PET-OMAD-S (machine-learned potential) predicts that CaMgBiH in P4/nmm has a lowest optical phonon frequency at Γ (imaginary shown as negative) of 64.34 cm^-1.
TPSS gives Cu₄NiZr in F4̄3m (remark: doubtful: it includes the strain energy of another functional's geometry) a formation enthalpy of -0.16 eV per atom.
PET-MAD-S 1.6 (machine-learned potential) predicts that InAl3AsBi3 in Amm2 has a B_0 of 47 GPa.
PBE0 gives ordered LiSr₀.₅Ca₀.₅Bi in P3̄m1 (at the lattice parameters of Li₂SrCaSb₂) a calculated E_g^dir of 2.004 eV.
HSE06 hybrid DFT gives GaZnYMg in F4̄3m a calculated band-gap energy of 0.00 eV.
r2SCAN+rVV10 gives ZnPd5Al4 in P4/mmm a formation enthalpy of -0.84 eV per atom.
OFR2 gives Heusler Co₂MnGe a cell volume per atom of 11.3 Å³/atom.
DFT (PBEsol) gives SrO3 in Aea2 (at 5 GPa) a lowest optical phonon frequency at Γ (imaginary shown as negative) of 60.97 cm^-1, an average ε_∞ of 3.213 and an isotropically averaged refractive index n(λ → ∞) of 1.792.
DFT (PBEsol) gives InZnRh₂ in P4/mmm (at the lattice parameters of Rh₂ZnAl) a lowest optical phonon frequency at Γ (imaginary shown as negative) of 170.5 cm^-1.
DFT-LDA predicts that Cu3Au-type Zn₃Mn (remark: not the ground state; doubtful; without LO-TO splitting) has an ω_max(Γ) of 265 cm^-1.
r2SCAN meta-GGA gives wolframite-type GaTaO4 in P2/c (remark: without LO-TO splitting) an ω_max(Γ) of 841 cm^-1.
HSE06 hybrid DFT gives B2 ZrRu in Pm-3m a cell volume per atom of 17.1 Å³/atom. In the lab, it shows a volume of 17.16 Å³/atom (diffraction).
DFT (PBEsol) gives ZnAs in Pbca a lowest optical phonon frequency at Γ (imaginary shown as negative) of 50.51 cm^-1, a lattice thermal conductivity (κ_xx + κ_yy + κ_zz)/3 at 300 K of 2.863 W/(m K) and a mean κ_lat of the monoisotopic crystal at T = 300 K of 2.875 W/(m K). When ZnAs (Pbca) is measured, the thermal conductivity is 2 W/(m K) (295 K, total conductivity measured at 2-400 K).
DD-r2SCANH predicts that BaZrAs2O8 in C2/m (on the lattice of BaTiAs2O8) has a calculated band-gap energy of 7.49 eV.
r2SCAN meta-GGA predicts that WVC in P31m has a formation enthalpy of -0.38 eV per atom.
r2SCAN meta-GGA gives Ga₂B₃P₅ in Imm2 an electron band mass of 0.31 m_0.